Computed values

Crystal & Symmetry & Case & expt. & Functional & Remark & Result \\
\hline
Ge2SSe & Pmc21 & sheet, 2 layers & Ge2SSe (alloy, Pnma): ionisation energy 5.6 eV (XPS) & DFT (LDA) & doubtful & ionization energy 5.01 eV \\
Ti2CN & R-3m & (10-10) surface, 5.2 Å film & - & r2SCAN+rVV10 & - & electronic DOS in a window of about ±0.2 eV centered on the Fermi energy 0.593 states/eV per atom \\
(110) BeZnO$_2$ surface & I$\bar{4}$2d & 9.1 Å thick layer & - & DFT (PBE) & - & EA 3.62 eV \\
(100) D022 VAl$_3$ surface & - & 3.7 Å thick layer & - & DFT (PBEsol) & - & specific surface energy 2.06 J m⁻² \\
(111) vacancy-ordered double perovskite Cs$_2$ZrI$_6$ surface & - & 6.7 Å thick layer & - & DFT (r2SCAN) & - & ionization energy 6.00 eV \\
ReSTe & P6$_3$mc & - & - & DFT (PBE) & - & theoretical E$_{gap}$ 0.00 eV \\
BN & F-43m & (110) surface, 6.4 Å film & - & DFT (PBE) & - & ionization energy 6.52 eV \\
YNi$_5$ & P6/mmm & Hf dopant on an Y site, 1 out of 6 & - & DFT (PBEsol) & - & substitution energy 0.12 eV \\
CdInAlO$_4$ & R3m & neutral missing O atom (site 2 of 4), relative to the pure elements, supercell of 28 atoms & - & MACE-MPA-0 (machine-learned potential) & - & energy of formation 4.37 eV \\
CsCuCl$_2$Br & Cmcm & - & - & PET-OMat-S (machine-learned potential) & without LO-TO splitting & highest Γ-point phonon frequency 269 cm⁻¹ \\
(001) Li$_2$HOI surface & Pnma & 6.6 Å thick layer & - & DFT (r2SCAN) & - & EA 1.72 eV \\
PtPdTe4 & P21/c & (010) surface, 9.9 Å film & - & DFT (PBEsol) & - & work function Φ 4.50 eV \\
Al3GaN4 & P63mc & - & - & DFT (PBE) & - & unit cell dimension a 6.297 Å; c 5.084 Å; density ρ 3.932 g/cm³; mean distance to the closest neighbouring atom 1.910 Å; mean N–neighbor distance (4 nearest neighbors) 1.921 Å \\
NiH & Fm-3m & (001) surface, 9.3 Å film & - & WC & - & theoretical E$_{gap}$ 0.00 eV \\
Sb4Se3Te3 & C2/m & - & - & rev-vdW-DF2 & - & E$_{form}$ -0.19 eV atom⁻¹ \\
TaVO5 & P21/m & (010) surface, 7.4 Å film & - & DFT (PBEsol) & - & ionization energy 6.64 eV \\
D023 HfAl$_3$ & I4/mmm & Sc dopant on a Hf site, 1 out of 10 & - & r2SCAN+SOC & - & electronic DOS in a window of about ±0.4 eV centered on the Fermi energy 0.260 states/eV per atom \\
(100) AgCuAl$_2$ surface & Imm2 & 7.3 Å thick layer & - & PW91 & - & theoretical E$_{gap}$ 0.00 eV \\
SnS2 & Fd-3m & (001) surface, 10.5 Å film & SnS2 (2H polytype, hexagonal layered, P-3m1): electron affinity 4.16 eV (single crystal, (001) face, 300 K, IPES and XPS secondary electron cut-off) & HSE06@PBE & - & EA 4.90 eV \\
Ge4H & - & sheet, with Br for the outermost H & - & LAK & - & ionization energy 5.66 eV \\
Li$_7$Pb$_2$ & Cmmm & Cd dopant on a Pb site (next to 13 Li and 1 Pb), 1 out of 8 & - & DFT (PBE) & - & electronic DOS in a window of about ±0.4 eV centered on the Fermi energy 0.225 states/eV per atom \\
TiBiSc₂O₆ & #146 & - & - & DFT (r2SCAN) & - & net magnetic moment μ 0.10 μ_B/atom \\
rock-salt ZrN & Fm-3m & (001) surface, 18.2 Å film & bulk ZrN (NaCl type, Fm-3m): band gap 0 eV (a metal, no gap) & DFT (r2SCAN) & - & theoretical E$_{gap}$ 0.00 eV \\
(010) AlBN$_2$ surface & Cm & 5.4 Å thick layer & - & HSE06@PBE & - & ionization energy 5.92 eV \\
FeNi6 & C2/m & - & - & DFT (PBE) & - & unit cell dimension a 8.283 Å; b-axis length 2.493 Å; c 7.491 Å; density ρ 8.802 g/cm³; mean distance to the closest neighbouring atom 2.487 Å; ∠(a, c) of the conventional cell 95.75 ° \\
Sr$_4$Sc$_2$TaNbO$_{12}$ & I4/mmm & - & - & MACE-MPA-0 (machine-learned potential) & - & highest zone-center phonon frequency of the computed cell 834.6 cm⁻¹ \\
Cr & Im$\bar{3}$m & - & - & DFT (r2SCAN) & doubtful & electronic DOS in a window of about ±0.4 eV centered on the Fermi energy 0.660 states/eV per atom; Drude ħω_p (rms average over x, y and z) 7.221 eV; direction-averaged ρλ 6.082 10⁻¹⁶ Ω m² \\
HfZr$_2$TiO$_8$ & Pm & Cl dopant on an O site (site 6 of 8), 1 out of 16 & - & DFT (PBEsol) & doubtful: the moment doesn't fit the electron count, so bands are partly filled on this k-mesh & total spin magnetic moment of the cell 0.786 Bohr magnetons; max. atomic spin moment m$_s$ 0.276 Bohr magnetons \\
hcp Sc & P63/mmc & (10-10) surface, 5.7 Å film & - & DFT (PBE) & doubtful: it includes the strain energy of another functional's geometry & specific surface energy 1.14 J m⁻² \\
MoCuAl4 & I4/mmm & - & - & PW91 & - & theoretical E$_{gap}$ 0.00 eV \\
Li$_3$Al$_2$GaO$_6$ & C2/m & - & - & r2SCAN+D4 & - & theoretical min. direct gap 6.488 eV \\
SiSn & P63mc & - & - & DFT (LDA) & doubtful: it includes the strain energy of another functional's geometry & E$_{form}$ 0.16 eV atom⁻¹ \\